Simulation summary

HfNb2Mo3N6 (space group P3m1), +3% uniaxial strain along [1-100] by GGA-PBEsol => volume per atom 10.5 Å³ per atom
ordered Ge0.5Si0.5O2 (space group C2, No. 5), [001] axis strained uniaxially by -1% by rSCAN => average electron effective mass 0.61 m₀
GeHfO4 (space group F-43m, No. 216) by SevenNet-l3i5 (machine-learned potential) (remark: without LO-TO splitting) => highest-frequency Γ mode without LO–TO splitting 985 cm⁻¹
AlBN2 (space group P-6m2), at 1.5 GPa by MACE-MPA-0+D3(BJ) (machine-learned potential) => volume per atom 11.0 Å³ per atom
V2O5, sheet, +3% uniaxial strain along a shortest lattice vector by DFT-LDA => E_vac − E_CBM 7.19 eV
Ni3Ti3GeSi2 (space group P-62m, No. 189), P = 12 GPa by GGA-PBEsol => volume per atom 12.4 Å³ per atom
GaInO3 (space group R-3, No. 148), -1.6% biaxial strain parallel to (0001) by GGA-PBEsol => average electron effective mass 0.19 m₀
galena (PbS), +0.5% biaxial strain parallel to (001) by PET-OMat-S (machine-learned potential) (remark: without LO-TO splitting) => highest-frequency Γ mode without LO–TO splitting 44 cm⁻¹ [experiment: unstrained PbS (Fm-3m): highest zone-centre phonon 65 cm⁻¹ (at 300 K)]
CdZn5O6 (space group Cm) by revPBE => calculated Eg 0.56 eV
Mn2LaGe2C (space group P4/mmm, No. 123) by MACE-MPA-0 (machine-learned potential) => K0 101 GPa
FeAl3 (space group Pm-3m, No. 221) by GGA-PBEsol (remark: doubtful) => electronic DOS in a window of about ±0.2 eV centered on the Fermi energy 0.767 states/eV per atom, ⟨vF⟩ 3.631 10⁵ m/s
Ge6SiO8 (space group P63mc) by r²SCAN0 => calculated Eg 4.73 eV
W3TaS8 (space group Pmm2, No. 25) by PBE+D3(BJ) => volume per atom 17.7 Å³ per atom
WTiSi4 (space group Amm2, No. 38) by r²SCAN => unit cell dimension a 3.849 angstrom, unit-cell parameter b 3.372 angstrom, unit cell dimension c 12.88 angstrom, crystallographic density Dx 6.833 g cm⁻³, ⟨dNN⟩ 2.546 angstrom, shortest W–neighbor distance in the first coordination shell 2.581 angstrom
CdHgSe2 (space group P-4m2), -4.5% biaxial strain in the (001) plane, other dimensions held by PET-OMat-S (machine-learned potential) (remark: without LO-TO splitting) => highest-frequency Γ mode without LO–TO splitting 194 cm⁻¹
Al2NbCs3C3 (space group P-62m, No. 189), under +2.25% shear between [1-100] and [11-20] by RPBE (remark: doubtful: the gap is so narrow that the bands may be crossed or inverted) => calculated Eg^dir 0.299 eV
ordered Ti0.5Zr0.5SiO4 (space group I-4m2, No. 119), lattice fixed to that of HfZrSi2O8 by GGA-PBE => hole effective mass (harmonic mean over directions) 2.342 m₀
HgSnS2 (space group P-6m2, No. 187) by rev-vdW-DF2 => E_form -0.15 eV atom⁻¹
GaN, sheet by rSCAN => calculated Eg^dir 2.905 eV
ordered Ba0.5Ca0.5ZrO3 (space group P4/mmm, No. 123) by RPBE => calculated Eg 3.19 eV
CdSnO2 (space group P4mm, No. 99), P = 1 GPa by GGA-PBEsol => calculated Eg 0.00 eV
Sn2ZrS6 (space group P-3m1) by DFT-LDA (remark: doubtful) => hole effective mass (harmonic mean over directions) 0.749 m₀
Pb2ZrSnO6 (space group R3m), at 7.5 GPa by GGA-PBE (remark: doubtful: it includes the strain energy of another functional's geometry) => enthalpy difference with respect to the Fm-3m structure -18.02 meV/atom
AuIn2Sb3 (space group Cm, No. 8), Imm2 site ordering by GGA-PBEsol => volume per atom 32.5 Å³ per atom